Simulation summary

r2SCAN predicts that a neutral La vacancy in La2NbIr4Ge3 (space group P-4m2) (30-atom cell) has an avg. 1NN radial relaxation around the defect (+ outward, − inward) of -0.019 Å and a greatest distance moved by any host atom of 0.093 Å.

SOGGA gives TiNbGe (space group No. 189) a DOS near EF (about ±0.4 eV) of 0.784 states/eV per atom.

PBEsol gives a neutral Cd vacancy (site 3 of 6) in CdS (space group P1) (36-atom cell, Cd-rich) a formation energy E_f of 4.1 eV.

rMS-RPBEl predicts that a neutral Al-on-Fe antisite defect (site 2 of 4) in Ti₃Fe₈Al (space group No. 156) (36-atom supercell) (remark: doubtful) has a DOS near EF (about ±0.4 eV) of 0.737 states/eV per atom, a spin polarization near EF of -8.95 %, a net μ_spin per cell of 36.09 μ_B and a largest single-site spin moment (m_max) of 2.167 μ_B.

HSE12s predicts that CsLiHgF6 (space group P312) (remark: doubtful: the cells may differ in a second way, such as a distortion that only some of them made, so their differences needn't come from the stated change) has a DOS near EF (about ±0.4 eV) of 0.590 states/eV per atom.

HSE12s predicts that a substitutional Sn impurity at the Al site in MoPd₆Al (space group No. 123) (1-in-4 replacement) (remark: doubtful) has a net μ_spin per cell of 7.41 μ_B.

mBJ gives forsterite (dimagnesium silicate) a calculated band-gap energy of 7.2 eV. Measurements on it find a band gap of 8.8 eV (forsterite, olivine, approximate).

TASK predicts that Li2PdBr6 (space group P-31m) has a hole effective mass (harmonic mean over directions) of 2.223 mₑ.

WC predicts that a substitutional Co impurity at the Ti site in half-Heusler TiPtGe (space group No. 216) (1-in-8 replacement) (remark: doubtful: the moment doesn't fit the electron count, so bands are partly filled on this k-mesh) has a net μ_spin per cell of 3.859 μ_B and a largest single-site spin moment (m_max) of 2.176 μ_B.

HSE06 gives a (112̄0) slab of CaHgBr₂ (space group No. 166) (t_film = 10.4 Å) (remark: doubtful: the result may owe much to the strain of another method's geometry) a calculated band-gap energy of 3.0 eV.

r2SCAN predicts that a neutral Mg-on-Sn antisite in MgSc2Sn (space group P4/mmm) (32-atom cell) has a DOS near EF (about ±0.4 eV) of 0.897 states/eV per atom.

r2SCAN predicts that Al₅P₂Sb₃ (space group No. 44) has a heat of formation of -0.4 eV/atom.

evGW@r2SCAN gives antifluorite magnesium methanide a calculated largest spacing between adjacent energy levels near the Fermi level of 1.074 eV and a calculated electronic gap between occupied and empty levels of 1.074 eV.

PBEsol gives a substitutional K impurity at the Ba site in NaBa₃RuO₆ (space group No. 167) (1-in-12 replacement) (remark: not the ground state) a net μ_spin per cell of 11 μ_B and a largest single-site spin moment (m_max) of 1.466 μ_B.

PBEsol+D3 gives MgCd₄ZnTe₆ (space group No. 156) (remark: doubtful: it includes the strain energy of another functional's geometry) a heat of formation of -0.3 eV/atom.

HSE06+D3 predicts that Na₂TeI₆ (space group No. 148) has a ρ_calc of 4.325 g cm⁻³, an average nearest-neighbor distance of 2.998 Å, a unit-cell parameter a of 7.741 Å, a length of lattice vector c of 20.76 Å and an average distance between Na and its 6 nearest neighbours of 3.203 Å.

PBEsol+DMFT gives YNi₂Sb₂ (space group No. 129) a max. long-lived d moment (PM state) of 0.053 μ_B, a largest instantaneous d-electron local moment of 0.942 μ_B and a quasiparticle mass enhancement factor m*/mb of 1.175.

PBEsol predicts that the (001) surface of Ba3Si2As4 (space group C2/c) (9.7 Å film) has an electron affinity χ of 3.1 eV.

PBEsol gives a substitutional Sb impurity at the As site (site 3 of 4) in In₃GaP₂As₂ (space group No. 160) (1-in-12 replacement) (remark: doubtful: it relaxed to a cell whose proportions differ from the given one's by over 8%) an energy of substitution of 0.6 eV.

PBEsol predicts that Zr₃Ir₂PdAl₃ (space group No. 189) has an atomic volume of 17 Å^3/atom.

r2SCAN gives SrBi₂O₆ (space group No. 162) a unit-cell parameter a of 5.586 Å, a length of lattice vector c of 5.366 Å, a ρ_calc of 6.889 g cm⁻³, an average nearest-neighbor distance of 2.168 Å and an average distance between Sr and its 6 nearest neighbours of 2.565 Å. In the lab, SrBi2O6 (P-31m) shows a = 5.541, c = 5.34 Å (diffraction).

PBEsol+DMFT gives a (001) slab of Pt₂Ni (space group No. 139) (t_film = 5.5 Å) a calculated band-gap energy of 0.0 eV.

PBEsol+SOC gives TiPdNiAl (space group No. 216) a DOS near EF (about ±0.4 eV) of 0.782 states/eV per atom.

r2SCAN+rVV10 gives a 2D sheet of GeO (germanous oxide) (space group No. 31) (N = 4 layers) an energy of cleavage of 0.5 J m-2.

r2SCAN gives CaSbO4 (space group P-1) (remark: doubtful) a hole effective mass (harmonic mean over directions) of 6.707 mₑ.

HSEsol predicts that a (110) slab of Mg₄Cu₅Zn (space group No. 123) (t_film = 8.7 Å) has a workfunction of 3.9 eV.

HSE06 gives a (110) thin film of YAuAgIn (thickness: approx. 10 Å) a calculated band-gap energy of 0.0 eV.

PBEsol+D3(BJ) predicts that a (100) slab of BaSe₂S (space group No. 113) (t_film = 7.1 Å) (remark: doubtful: it includes the strain energy of another functional's geometry) has a specific surface energy of 0.6 J m-2.

HSE06 gives a neutral missing Y atom in MgY₂HfO₆ (space group No. 14) (pure-element reservoirs, 40-atom supercell) (remark: doubtful: it includes the strain energy of another functional's geometry) a formation energy E_f of 13.7 eV.

ωB97X gives HgZnSe₂ (space group No. 156) a calculated largest spacing between adjacent energy levels near the Fermi level of 4.896 eV and a calculated electronic gap between occupied and empty levels of 4.896 eV.

PBEsol gives In₄GaP₄As (space group No. 44) a heat of formation of -0.2 eV/atom.

rev-vdW-DF2 predicts that a substitutional Si impurity at the Ge site (5-fold site) in La₃Pd₄Ge₄ (space group No. 12) (1-in-12 replacement) (remark: doubtful: it includes the strain energy of another functional's geometry) has an energy of substitution of -0.2 eV.